According to AM05, Zn₄MgO₅ (Cm) (-2% biaxial strain in the (100) plane) has a theoretical band gap of 1.20 eV. When Mg0.2Zn0.8O (wurtzite, P63mc) is measured, the band gap is 3.58 eV (film, 300 K, UV-Vis transmittance and reflectance).
According to LAK, calcite-type FeBO3 (R-3c) has a largest local magnetic moment (spin contribution) of 4.164 μ_B. In the lab, it shows an ordered moment of 4.7 μB (for Fe, 77 K).
At the HSE06@PBE level, LiTaO₃ (lithium metatantalate) (R-3c) (at 12 GPa) shows a theoretical band gap of 5.30 eV. When LiTaO3 (near-stoichiometric ferroelectric LiTaO3, R3c) at ambient pressure is measured, the optical gap is 4.7 eV (UV-visible-NIR absorption).
According to CHGNet 0.3.0 (machine-learned potential), Cu₃Ru₂ (R-3m) (-0.5% biaxial strain in the (0001) plane) has a volume of 12.9 Å3/atom.